{"formula": "indium monoselenide", "sg": "#12", "case": "ε_biax = +1.5% in the (100) plane", "xc": "rVV10", "remark": "doubtful: it relaxed to a cell whose proportions differ from the given one's by over 8%", "volume [Å³/atom]": 29}
{"formula": "intermetallic Ti₂Ga", "sg": "#194", "xc": "rMS-RPBEl", "density of states within about 0.2 eV of the Fermi level [states/eV per atom]": 1.128}
{"formula": "rock-salt SnTe", "sg": "Fm-3m", "case": "-1.5% uniaxial strain along [001]", "xc": "r2SCAN", "energy relative to the unstrained cell [meV/atom]": 3.421, "uniaxial stress, positive in tension [GPa]": -2.135}
{"formula": "intermetallic PtIr₂Cu₃", "sg": "#187", "xc": "r²SCAN+SOC", "volume [Å³/atom]": 13}
{"formula": "intermetallic NiPd₄Al₅", "sg": "#123", "xc": "PET-OMat-S (machine-learned potential)", "shear modulus (Hill average) [GPa]": 53.32, "Young's modulus (Hill average) [GPa]": 143.1, "elastic constant C11 [GPa]": 189.4, "elastic constant C12 [GPa]": 126.8, "elastic constant C13 [GPa]": 134.6, "elastic constant C33 [GPa]": 183.7}
{"formula": "ZnCdAl3GaO8", "sg": "P-1", "xc": "PBEsol", "remark": "doubtful", "hole mass (harmonic mean over directions) [m_e]": 1.307}
{"formula": "LiInSnTe3Se", "sg": "P1", "xc": "PBE0-1/3", "elastic Debye temperature [K]": 163.5}
{"formula": "SnHg4Se4Te", "sg": "I-4m2", "xc": "r2SCAN", "formation energy [eV/atom]": -0.2}
{"formula": "intermetallic AuSn", "sg": "#11", "xc": "AM05", "remark": "doubtful: it includes the strain energy of another functional's geometry", "formation energy [eV/atom]": -0.2, "experiment": "AuSn (NiAs type, P63/mmc): formation enthalpy -30.1 kJ/mol (298 K)"}
{"formula": "hexagonal Fe₃Sn", "case": "[11̄00] axis strained uniaxially by -0.5%", "xc": "HSE12", "density of states within about 0.2 eV of the Fermi level [states/eV per atom]": 0.267, "spin polarisation near the Fermi level [%]": -18.19, "largest spin moment on one atom [μB]": 3.165, "experiment": "unstrained Fe3Sn (P63/mmc): ordered moment 2.27 μB (single crystal, for Fe, 2 K, SQUID saturation magnetisation per Fe)"}
{"formula": "intermetallic CaYIr₂Rh₂", "sg": "#44", "xc": "PBEsol", "bulk modulus [GPa]": 180}
{"formula": "Tl₂SnSTe₂", "sg": "#156", "xc": "MVS", "density of states within about 0.2 eV of the Fermi level [states/eV per atom]": 0.432}
{"formula": "Fe₂Sb₂O₇", "sg": "#12", "xc": "rMS-RPBEl", "remark": "not the ground state", "density of states within about 0.4 eV of the Fermi level [states/eV per atom]": 0.331, "spin polarisation near the Fermi level [%]": -84.61, "largest spin moment on one atom [μB]": 3.797}
{"formula": "Te₃SeO₈", "sg": "#5", "case": "at p = 2 GPa", "xc": "HSE06", "longest distance from Se to its first shell of neighbours [Å]": 1.676, "change in volume [%]": -5.478}
{"formula": "Sn4AsI5", "sg": "C2/m", "xc": "r2SCAN", "volume [Å³/atom]": 38}
{"formula": "ZrW₂S₅Se", "sg": "#8", "xc": "rev-vdW-DF2", "volume [Å³/atom]": 20}